First-principles data

According to HSE06, Cu7AgP4 (space group P-43m) has a theoretical band gap of 0.00 eV.
According to AM05, chalcostibite CuSbS2 (space group Pnma) has a theoretical band gap of 0.74 eV. Measurements on it find a band gap of 1.4 eV (powder, diffuse reflectance).
At the vdW-DF-C09 level, Ni2WCu (space group P4/mmm) shows a theoretical band gap of 0.00 eV.
At the HSE06 level, ordered Hf0.25Zr0.5Ti0.25O2 (space group P-42m) (+1% biaxial strain parallel to (100)) shows a theoretical band gap of 5.09 eV.
At the HSE06 level, FePdPt2 (space group P4/mmm) (-1.5% uniaxial strain along [110]) shows a theoretical band gap of 0.00 eV.
At the HSE06 level, La4Pd2Zn2BC (space group I4/mmm) (uniaxial strain ε = +2.4% along [100]) shows a theoretical band gap of 0.00 eV.
According to M06-SX, RbSrCO3F (space group P-6m2) (-1% biaxial strain parallel to (10-10)) has a theoretical band gap of 6.21 eV.
According to HSE06, ordered W0.5Mo0.5Ru2Ag (space group Amm2) has a theoretical band gap of 0.00 eV.
At the HSE06 level, Zn2TeSe (space group Cm) shows a theoretical band gap of 2.03 eV. Experimentally, ZnSe0.5Te0.5 (alloy, F-43m) has a band gap of 2.12 eV.
According to WC, ScNbO4 (space group I4_1/a) (in the YNbO4 lattice) has a theoretical band gap of 3.30 eV. Experiment gives unstrained ScNbO4 (monoclinic wolframite-type, P2/c) a band gap of 4.8 eV (powder, UV-vis diffuse reflectance).
At the GGA-PBEsol level, In2GaAl3P6 (space group P31m) shows a theoretical band gap of 1.43 eV.
At the HSE06 level, Zn2PbGeP4 (space group I-4) shows a theoretical band gap of 1.23 eV.
According to GW (G0W0@HSE06), cinnabar (HgS) (space group P3_221) (uniaxial strain ε = +0.75% along [0001]) has a theoretical band gap of 2.64 eV. Measurements on unstrained HgS (α (cinnabar, hexagonal), P3121) find a band gap of 2.0 eV.
According to r²SCAN+D3(BJ), NbWSSe3 (space group P3m1) (+1.6% biaxial strain in the (0001) plane) has a theoretical band gap of 0.00 eV.
At the HSE06 level, MgLaNi2Sb2 (space group P-3m1) shows a theoretical band gap of 0.00 eV.
At the HSE06+D3(BJ) level, Zr3PtSe8 (space group P-3m1) (remark: doubtful: the gap is so narrow that the bands may be crossed or inverted) shows a theoretical band gap of 0.09 eV.
At the SCAN+rVV10 level, InB3P3As (space group P3m1) shows a theoretical band gap of 0.00 eV.
According to LAK, MgAg2Sn (space group P4/mmm) has a theoretical band gap of 0.00 eV.
At the r²SCAN level, AlZr (space group P4/nmm) shows a theoretical band gap of 0.00 eV. When AlZr (Cmcm) is measured, the band gap is 0 eV (metallic, no gap).
According to HSE06, WRuNi2 (space group Cmmm) has a theoretical band gap of 0.00 eV.
At the HISS level, Pt (uniaxial strain ε = +3% along [001]) shows a theoretical band gap of 0.00 eV. Experimentally, unstrained Pt (Fm-3m) has a band gap of 0 eV (a metal, no gap).
According to HSE06, ordered Cd0.5Hg0.5S (space group Pmc2_1) has a theoretical band gap of 1.29 eV.
At the HSE06 level, In2BaCl2Br2 (space group C2/m) (in the In2PbCl2Br2 lattice) shows a theoretical band gap of 3.13 eV.
According to HSE06, In3AlAs3Bi (space group R3m) has a theoretical band gap of 0.00 eV.